With r2SCAN+rVV10, we obtain for SnMoS₄ (space group P3̄m1) (remark: doubtful: it includes the strain energy of another functional's geometry) a formation energy of -0.59 eV/atom.

With LAK, we obtain for In₃GaAs₂Bi₂ (space group P4̄m2) (remark: doubtful: it includes the strain energy of another functional's geometry) a formation energy of -0.25 eV/atom.

Calculations on Ga₄PAs₂Sb (space group Cm) with PBEsol yield a volume of 23.8 Å³/atom.

Calculations on Cs2LiGaH4F2 (space group C2/m) (-1% uniaxial strain along [001]) with HSE06@PBE yield a calculated band gap of 3.56 eV.

With PBE, we obtain for HfTiMo2 (space group P2/m) a density of states within about 0.2 eV of the Fermi level of 1.121 states/eV per atom.

With SevenNet-l3i5 (machine-learned potential), we obtain for Li₅V₄O₈ (space group F4̄3m) (remark: not the ground state) a volume of 9.3 Å³/atom.

Calculations on Ni2Cu3 (space group C2/m) (-1.5% biaxial strain in the (001) plane) with r²SCAN yield a volume of 10.8 Å³/atom.

With PBE, we obtain for PbCaTi2O6 (space group P4/mmm) (at 3 GPa) a change in volume of -1.652 %.

Calculations on ordered Si₀.₂₅Ge₀.₇₅O₂ (space group Immm) with PBE yield a volume of 9.3 Å³/atom.

With PBE, we obtain for Zr4Si3Ge (space group P2/m) (on the lattice of Ti4Si3Ge) a calculated band gap of 0.00 eV.

Calculations on ordered Ge₀.₇₅Si₀.₂₅ (space group P3m1) (+2.25% shear strain between [0001] and [11-20]) with GFN1-xTB (tight binding) (remark: without LO-TO splitting) yield a highest zone-center phonon of 327 cm-1.

Calculations on L12 TiPt3 (space group Pm-3m) with PBEsol yield a bulk modulus of 268 GPa.

With LDA, we obtain for HfTiTaN₃ (space group P3̄m1) (+1.5% biaxial strain in the (0001) plane) a lattice constant a of 3.110 Å, a lattice constant c of 14.80 Å, a density of 12.03 g/cm³, a mean distance to the nearest neighbour of 2.165 Å, a shortest distance from Ta to its first shell of neighbours of 2.168 Å and a longest distance from Ta to its first shell of neighbours of 2.191 Å.

Calculations on HfTiVN₃ (space group P3̄m1) (P-3m1 order with 33% unlike pairs) with PBEsol yield a volume of 9.7 Å³/atom.

Calculations on wurtzite ZnTe (space group P63mc) with PBE yield a calculated band gap of 1.09 eV. When ZnTe (P63mc) is measured, the band gap is 2.3 eV (nanostructure, micro-photoluminescence of single nanowires at room temperature).

Calculations on TiSSe (space group R3m) with optB88-vdW (remark: doubtful) yield a density of states within about 0.2 eV of the Fermi level of 0.291 states/eV per atom.